Computed values

SevenNet-0 (machine-learned potential) predicts that CoNiCuAl3 (Cmcm) (remark: doubtful: it relaxed to a cell whose proportions differ from the given one's by over 8%) has a formation energy per atom of -0.4 eV atom⁻¹.
BLYP gives Nb2CO (P-6m2) (remark: doubtful: it includes the strain energy of another functional's geometry) a formation energy per atom of -1.2 eV atom⁻¹.
LAK predicts that CoNi3GeSi3 (Pm) (remark: doubtful: it includes the strain energy of another functional's geometry) has a formation energy per atom of -0.2 eV atom⁻¹.
r2SCAN+D3(BJ)-ATM gives aluminum niobate (P-1) a formation energy per atom of -3.0 eV atom⁻¹.
PBEsol predicts that Mg3ZnO4 (Cmmm) has a formation energy per atom of -2.4 eV atom⁻¹.
PBEsol gives CoRuNi2Ge4 (Pm) a formation energy per atom of -0.3 eV atom⁻¹.
PBE predicts that Mg2Mn2N (P4/mmm) has a formation energy per atom of 0.0 eV atom⁻¹.
PBE predicts that AuIn (Pm-3m) has a formation energy per atom of -0.1 eV atom⁻¹. Experiment gives AuIn (phase not stated) a formation enthalpy of -10.8 kcal/mol (298.15 K).
r2SCAN+rVV10 gives MgLi (R-3m) (remark: doubtful: it includes the strain energy of another functional's geometry) a formation energy per atom of 0.0 eV atom⁻¹.
TPSS predicts that HfTiN2 (C2/m) (C2/m-ordered) (remark: doubtful: it includes the strain energy of another functional's geometry) has a formation energy per atom of -1.8 eV atom⁻¹.
MS2 gives Sr2SnTiO6 (P4/mmm) (remark: doubtful: it includes the strain energy of another functional's geometry) a formation energy per atom of -2.9 eV atom⁻¹.
PBEsol gives CaMgZn4As4 (P2/m) a formation energy per atom of -0.5 eV atom⁻¹.
SevenNet-l3i5 (machine-learned potential) gives antimony tetroxide (P4_2/mnm) a formation energy per atom of -1.2 eV atom⁻¹. In experiments on Sb2O4 (cervantite, Pna21), the formation enthalpy is -907.5 kJ/mol, or -1.568 eV/atom (298.15 K).
r²SCAN predicts that LuYO3 (P3m1) (remark: doubtful: it includes the strain energy of another functional's geometry) has a formation energy per atom of -3.8 eV atom⁻¹.
PBE gives CaSc2Si2 (P4mm) a formation energy per atom of -0.3 eV atom⁻¹.
LAK predicts that beta-Si3N4 (P63/m) (remark: doubtful: it includes the strain energy of another functional's geometry) has a formation energy per atom of -1.3 eV atom⁻¹. In the lab, it shows a formation enthalpy of -828 kJ/mol (powder, 298.15 K, fluorine combustion calorimetry).
LAK predicts that RbLaBi (I4/mmm) (remark: doubtful: it includes the strain energy of another functional's geometry) has a formation energy per atom of -0.6 eV atom⁻¹.
LDA gives Ti2VSnSe8 (P-3m1) (remark: doubtful: it includes the strain energy of another functional's geometry) a formation energy per atom of -0.8 eV atom⁻¹.
MS2 gives Sn2GeC (P3m1) (remark: doubtful: it includes the strain energy of another functional's geometry) a formation energy per atom of 0.7 eV atom⁻¹.
PBE predicts that Zr2O3Se (Pmm2) has a formation energy per atom of -2.7 eV atom⁻¹.
r²SCAN predicts that Hf2GeSiO8 (I-4m2) (remark: doubtful: it includes the strain energy of another functional's geometry) has a formation energy per atom of -3.2 eV atom⁻¹.
PBE predicts that HfGe2SnO8 (P-4m2) has a formation energy per atom of -1.9 eV atom⁻¹.
WC gives PtCu2 (P-3m1) a formation energy per atom of -0.1 eV atom⁻¹.
PBE gives CuZn2O3 (Imm2) a formation energy per atom of -1.0 eV atom⁻¹.
PBEsol predicts that SnGe (Pmma) has a formation energy per atom of 0.1 eV atom⁻¹.
PBE gives Ti2NbTa2C5 (Imm2) a formation energy per atom of -0.8 eV atom⁻¹.
PBE predicts that PrCoGa3 (C2/m) has a formation energy per atom of -0.5 eV atom⁻¹.
r²SCAN predicts that NbW3S8 (Pmm2) (remark: doubtful: it includes the strain energy of another functional's geometry) has a formation energy per atom of -1.0 eV atom⁻¹.
PBE gives Ba2SbNbO6 (P4/mmm) a formation energy per atom of -2.4 eV atom⁻¹.
r²SCAN predicts that CoNi3Si4 (R3) (remark: doubtful: it includes the strain energy of another functional's geometry) has a formation energy per atom of -0.4 eV atom⁻¹.
r2SCAN+rVV10 predicts that Co2TiWO8 (Amm2) (remark: not the ground state; doubtful: it includes the strain energy of another functional's geometry) has a formation energy per atom of -2.0 eV atom⁻¹.
PBE gives Zr2WHfSi4 (Pm) (remark: doubtful: it includes the strain energy of another functional's geometry) a formation energy per atom of -0.6 eV atom⁻¹.